First-principles data

- NaAgNpCl6 (space group P-31c): r²SCAN+U electric field gradient Vzz at Na 0.112 ×10²¹ V/m², η of the EFG at Na 0.00, magnitude of the Na quadrupole coupling constant 0.282 MHz, highest nuclear quadrupole resonance frequency of sodium 0.141 MHz, electric field gradient Vzz at Ag 0.24 ×10²¹ V/m², η of the EFG at Ag 0.00
- tetragonal MgScLa2 (space group P4/mmm, No. 123): r²SCAN ρλ along the worst axis 16.9 ×10⁻¹⁶ Ω m²
- triclinic Rh3BSb (space group P-1, No. 2): r²SCAN Rh-4d N(EF) per eV per Rh atom 0.41, B-2p N(EF) per eV per B atom 0.058, Sb-5s N(EF) per eV per Sb atom 0.037, Sb-5p N(EF) per eV per Sb atom 0.16
- orthorhombic Mo15Ti (space group Cmmm, No. 65): r²SCAN Im ε_inter at ħω = 3 eV 24, Im ε_inter at ħω = 5 eV 19
- orthorhombic CuRb2I2Cl2 (space group Cmce, No. 64): r²SCAN+U+rVV10 calculated energy gap 0.96 eV
- Ra3Al2Ge2 (space group Immm): r²SCAN R(450 nm) 46 %, R(550 nm) 43 %, R(633 nm) 44 %, R(650 nm) 45 %
- NbPd6Ag5 (space group Cmmm): r²SCAN mean net atomic charge of Nb from Bader analysis 1.53 e, mean net atomic charge of Pd from Bader analysis -0.29 e, mean net atomic charge of Ag from Bader analysis 0.04 e
- Ti (space group Fm-3m): r²SCAN slope of ln(magnetic moment) vs. ln(volume) 26.4, K 79.9 GPa [experimental value: Ti (P63/mmc): bulk modulus = 101.3 GPa (298 K, ultrasonic sound velocities)]
- monoclinic In5Cu2Sc4 (space group P2/m, No. 10): r²SCAN R(450 nm) 46 %, R(550 nm) 52 %, R(633 nm) 55 %, R(650 nm) 56 %
- NiBSe3 (space group C2/m): r²SCAN+rVV10 electric field gradient Vzz at Ni 1.70 ×10²¹ V/m², η of the EFG at Ni 0.05, magnitude of the Ni quadrupole coupling constant 6.64 MHz, highest nuclear quadrupole resonance frequency of nickel 3.32 MHz, electric field gradient Vzz at B -1.48 ×10²¹ V/m², η of the EFG at B 0.02
- trigonal Ca2O2H2BrCl (space group P3m1, No. 156): r²SCAN electron occupation of the 2p subshell per oxygen atom 5.2, occupied O 2p band center relative to the valence band maximum -2.44 eV, electron occupation of the 1s subshell per hydrogen atom 0.3, occupied H 1s band center relative to the valence band maximum -5.10 eV, electron occupation of the 4p subshell per bromine atom 5.7, occupied Br 4p band center relative to the valence band maximum -1.19 eV
- tetragonal AuPd4Sc5 (space group P4/mmm, No. 123): r²SCAN average Bader volume per Sc atom 10.9 Å³, average Bader volume per Pd atom 25.0 Å³, average Bader volume per Au atom 27.1 Å³